Calculations on Ge (space group Cmcm, no. 63) with HSE06 yield a computed band gap of 0.35 eV.
With HSE06, we obtain for KAs4O6I (space group P6/mmm, no. 191) a volume of 19.2 Å³/atom. As measured, KAs4O6I (P6/mmm) has a volume of 18.35 Å³/atom (diffraction).
Calculations on TlYGeCl6 (space group P312, no. 149) (at the lattice parameters of YTlGeBr6) with r²SCAN yield a mean distance to the nearest neighbour of 2.773 Å and a mean distance from the Cl site to its 2 nearest neighbours of 2.710 Å.
With r²SCAN, we obtain for TaRu2Cu (space group I-4m2) (remark: doubtful) a resistivity from phonons at 300 K (in the basal plane) of 84.72 μΩ cm, a resistivity from phonons at 300 K (along c) of 108.2 μΩ cm, an electron-phonon coupling constant λ of 1.291 and an electrons' mean free path at 300 K of 1.462 nm.
Calculations on Mo3NbTaAg (space group Cmm2, no. 35) with PET-MAD-S 1.6 (machine-learned potential) yield a shear modulus (Hill average) of 45.39 GPa, a Young's modulus (Hill average) of 124.3 GPa, a Poisson's ratio (Hill average) of 0.369, a longitudinal speed of sound in a polycrystal of 4.445 km/s, a transverse speed of sound in a polycrystal of 2.022 km/s and an elastic Debye temperature of 265.6 K.
With GGA-PBEsol, we obtain for Cd3MgS3Te (space group R3m) an elastic Debye temperature of 209.7 K.
With SCAN, we obtain for ordered Sn0.5Si0.5O2 (space group Cmmm, no. 65) (-1% [001] uniaxial strain) an energy relative to the unstrained cell of 1.311 meV/atom and a uniaxial stress, positive in tension of -4.146 GPa.
Calculations on ordered InAs0.25P0.75 (space group Cm, no. 8) with GFN1-xTB (tight binding) yield a volume of 26.9 Å³/atom.